First-principles data

In experiments on CuMnO2 (C2/m), the bulk modulus is 116 GPa (monoclinic distorted delafossite, powder, synchrotron XRD in diamond anvil cell). With vdW-DF2, we obtain for CuMnO2 [C2/m] a bulk elastic modulus of 93 GPa.
As measured, Re2P (Pnma) has a bulk modulus of 304 GPa (powder). Calculations on Re2P [Pnma] with BEEF-vdW yield a bulk elastic modulus of 295 GPa.
In experiments on ScB2 (P6/mmm), the bulk modulus is 196 GPa (powder, high-pressure X-ray diffraction). Calculations on AlB2-type ScB₂ [P6/mmm, No. 191] with BEEF-vdW yield a bulk elastic modulus of 194 GPa.
As measured, Tl (P63/mmc) has a bulk modulus of 36.6 GPa (piston-cylinder compression). Calculations on Tl [P6₃/mmc, No. 194] with rVV10 yield a bulk elastic modulus of 31 GPa.
In the lab, HfC (Fm-3m) shows a bulk modulus of 241 GPa (298 K). Calculations on rock-salt HfC with rev-vdW-DF2 yield a bulk elastic modulus of 248 GPa.
Measurements on Al1 As1 (F-43m) find a bulk modulus of 77 GPa (zincblende). With BLYP, we obtain for Al1 As1 a bulk elastic modulus of 60 GPa.
Calculations on L12 NbRh₃ with B3LYP yield a bulk elastic modulus of 253 GPa.
Experiment gives ZnGeP2 (I-42d) a bulk modulus of 79 GPa (energy-dispersive x-ray diffraction in a diamond anvil cell). With r²SCAN, under hydrostatic pressure, we obtain for chalcopyrite ZnGeP₂ [I4̄2d, No. 122] a bulk elastic modulus of 84 GPa.
Calculations on LiCaAlF₆ (LiCAF) with B3LYP yield a bulk elastic modulus of 69 GPa.
Experiment gives In1 Li1 (Fd-3m) a bulk modulus of 47 GPa. Calculations on In1 Li1 [Fd3̄m, No. 227] with optB86b-vdW yield a bulk elastic modulus of 35 GPa.
Experimentally, NbC (Fm-3m) has a bulk modulus of 311 GPa (NaCl type). With HSE06+D3, we obtain for rock-salt NbC [Fm3̄m, No. 225] a bulk elastic modulus of 354 GPa.
Measurements on MgCr2O4 (Cmcm) find a bulk modulus of 185.4 GPa (with its pressure derivative fixed at 4, by x-ray diffraction under pressure). With AM05, we obtain for CaTi2O4-type MgCr₂O₄ a bulk elastic modulus of 195 GPa.
Experimentally, Mn3O4 (I41/amd) has a bulk modulus of 137.4 GPa. Calculations on Mn3O4 [I41/amd] with LDA, under hydrostatic pressure yield a bulk elastic modulus of 228 GPa.
In the lab, TiO2 (P42/mnm) shows a bulk modulus of 215 GPa (rutile). Calculations on rutile TiO2 [P42/mnm] with BEEF-vdW yield a bulk elastic modulus of 200 GPa.
In the lab, TbVO4 (I41/amd) shows a bulk modulus of 122 GPa (zircon, powder, 300 K, high-pressure synchrotron XRD). With revTPSS, we obtain for zircon TbVO₄ a bulk elastic modulus of 133 GPa.
Calculations on B2 C1 Lu1 Ni2 [I4/mmm, No. 139] with r2SCAN yield a bulk elastic modulus of 204 GPa.
In experiments on Fe2As (P4/nmm), the bulk modulus is 168.6 GPa (high-pressure synchrotron X-ray diffraction). With PBE+D3, we obtain for Fe2As [P4/nmm] a bulk elastic modulus of 164 GPa.
Calculations on As2 Cu1 O4 [P4₂/mbc, No. 135] with SCAN yield a bulk elastic modulus of 39 GPa.
With r²SCAN+rVV10, we obtain for sinoite (Si₂ON₂) a bulk elastic modulus of 126 GPa.
In experiments on CsF (Fm-3m), the bulk modulus is 23.5 GPa (NaCl structure, 298 K, adiabatic). Calculations on rock-salt CsF [Fm3̄m, No. 225] with r2SCAN yield a bulk elastic modulus of 26 GPa.
Experiment gives Zr (P63/mmc) a bulk modulus of 92 GPa (hcp (alpha), 300 K, XRD P-V-T data). Calculations on α-Zr [P6₃/mmc, No. 194] with BLYP yield a bulk elastic modulus of 89 GPa.
Experiment gives SnTe (Fm-3m) a bulk modulus of 37.8 GPa (isotropic average of measured elastic constants). With LDA, we obtain for rock-salt SnTe [Fm-3m] a bulk elastic modulus of 51 GPa.
Calculations on L12 ZrRh₃ [Pm3̄m, No. 221] with rev-vdW-DF2 yield a bulk elastic modulus of 225 GPa.
Experiment gives LiH (Fm-3m) a bulk modulus of 32.35 GPa (298 K, adiabatic). Calculations on NaCl-type LiH (single point on the r2SCAN geometry) with RPA yield a bulk elastic modulus of 36 GPa.